DFT results

crystal & symmetry & system & functional & remark & result & lab value \\
\hline
ScYN2 & C2/m & - & LDA & doubtful: it includes the strain energy of another functional's geometry & ΔHf -2.12 eV/atom & - \\
AlGaZn2Ca & Imm2 & lattice parameters set to LaZn2GaAl values & HSE & - & DOS within ~0.2 eV of EF 0.291 states/eV per atom & - \\
PdNi2Na2Se4 & C2/m & - & r²SCAN & - & ρ 5.055 g/cm^3; mean NN distance 2.502 Å; unit cell dimension a 5.907 Å; b 12.10 Å; c-axis lattice parameter 5.745 Å; conventional-cell β 110.5 degrees & - \\
Sr2Mn2OTe2F2 & I4/mmm & -1% uniaxial strain along [110] & HSE & - & net magnetic moment μ 0.00 μB per atom & - \\
MoTi2Ge2Si4 & C222 & - & revTPSS & - & volume per atom 14.0 Å³/atom & - \\
ZrGeO4 & Cmmm & - & DD-r2SCANH & - & calculated Eg 3.85 eV & - \\
Ag2CaSe4 & I41/a & - & r2SCAN+D3(BJ) & - & DOS within ~0.4 eV of EF 0.286 states/eV per atom & - \\
MoTiS4 & R3m & -1.6% [1-100] uniaxial strain & r2SCAN+D3(BJ) & - & average strain perpendicular to the loading direction 0.378 % & - \\
Ti2Hf2CN & Pm & - & LDA & - & DOS within ~0.2 eV of EF 0.585 states/eV per atom & - \\
Sb3Se2 & R-3m & - & GAM & - & DOS within ~0.2 eV of EF 0.800 states/eV per atom & - \\
RhPt2Al4 & R-3m & - & SevenNet-l3i5 (machine-learned potential) & - & Voigt–Reuss–Hill shear modulus 38.89 GPa; Young's modulus E in the Hill approximation 108.1 GPa; elastic stiffness c11 229.9 GPa; elastic stiffness c12 143.7 GPa; elastic stiffness c13 121.4 GPa; elastic stiffness c33 234.1 GPa & - \\
ordered W0.5Mo0.5S0.5Se1.5 & P3m1 & - & r2SCAN+D3(BJ) & - & ρ 7.668 g/cm^3; mean NN distance 2.487 Å; unit cell dimension a 3.266 Å; c-axis lattice parameter 12.87 Å; mean W-site bond distance (CN = 6) 2.522 Å & - \\
Ga2SbTe2Se2 & Cm & - & r²SCAN & - & average bond length from Se to its 2 closest atoms 2.433 Å; average bond length from Te to its 2 closest atoms 2.646 Å & - \\
3R-MoSSe & R3m & external pressure of 6 GPa & TASK & - & calculated Eg 0.74 eV & MoSSe (Janus 1H monolayer, P3m1): optical gap 1.75 eV (monolayer, 77 K, photoluminescence) \\
SnAgCl3 & P1 & - & GGA-PBEsol & - & volume per atom 30.4 Å³/atom & - \\
PdCaH2 & R-3m & - & M06-2X & - & calculated direct gap Eg,dir 3.578 eV & - \\
LiBaZnF6 & P312 & - & GGA-PBEsol & - & elastic stiffness c44 29.54 GPa; Voigt-Reuss-Hill Poisson ratio ν_VRH 0.342; longitudinal sound speed in the polycrystalline material 4.271 km/s; speed of sound (shear waves, polycrystal) 2.094 km/s; Debye temperature derived from elastic moduli 287.4 K & - \\
Mg6GeO8 & Fm-3m & - & GGA-PBEsol & without LO-TO splitting & top zone-centre optical mode 602 1/cm & - \\
RuZr2 & P-3m1 & - & r2SCAN-L & - & DOS within ~0.2 eV of EF 1.207 states/eV per atom & - \\
enargite-type Cu3PS4 & - & (001) plane strained biaxially by +0.8% & PET-MAD-S 1.6 (machine-learned potential) & - & volume per atom 17.4 Å³/atom & unstrained Cu3PS4 (Pmn21): volume 17.52 Å³/atom (diffraction) \\
AlCuPt2 & P4/mmm & - & GGA-PBEsol & - & bulk resistivity at room temperature 11.4 μΩ cm & - \\
SnSe2 & R-3m & - & vdW-DF3-opt1 & - & lowest zone-centre optic mode frequency (negative when imaginary) 96.99 1/cm & - \\
AlTi4 & I4/m & lattice parameters set to Zr4Al values & WC & - & DOS within ~0.2 eV of EF 1.528 states/eV per atom; spin polarization near the Fermi level 7.41 %; highest spin moment of any atom 0.162 μB & - \\
RuWNbC & P-6m2 & - & GGA-PBEsol & - & bulk modulus B0 291 GPa & - \\
BaCd3Te4 & P4/mmm & on the lattice of BaCa3Te4 & r²SCAN & - & mean NN distance 3.046 Å; mean Cd-site bond distance (CN = 6) 3.256 Å & - \\
SnTe & Pnma & - & r²SCAN & - & calculated Eg 0.57 eV & SnTe (NaCl type, Fm-3m): band gap 0.18 eV (300 K) \\
ordered SnPbS1.5Se0.5 & Cm & - & r²SCAN & - & ΔHf -0.55 eV/atom & - \\
InNaI4 & I-4 & - & SCAN+rVV10 & - & volume per atom 45.4 Å³/atom & InNaI4 (P21/c): volume 42.34 Å³/atom (diffraction) \\
Ta3TeS & Cmcm & - & vdW-DF-cx & - & DOS within ~0.4 eV of EF 0.585 states/eV per atom & - \\
AlRuBa2O6 & Fm-3m & shear strain of +4.5% between the [110] and [001] directions & HSE & not the ground state & mean NN distance 2.121 Å; smallest first-neighbour distance of barium 2.737 Å; distance from barium to the furthest atom in its first coordination sphere 2.825 Å & - \\
ordered AlAs0.4P0.6 & R3m & (0001) plane strained biaxially by +1.5% & GFN1-xTB (tight binding) & - & strain energy Es 4.202 meV/atom; ⟨σ∥⟩ (tension positive) 2.029 GPa & - \\
ordered Sr0.5Ca0.5AuAl & P-3m1 & - & r²SCAN & - & ΔHf -0.66 eV/atom & - \\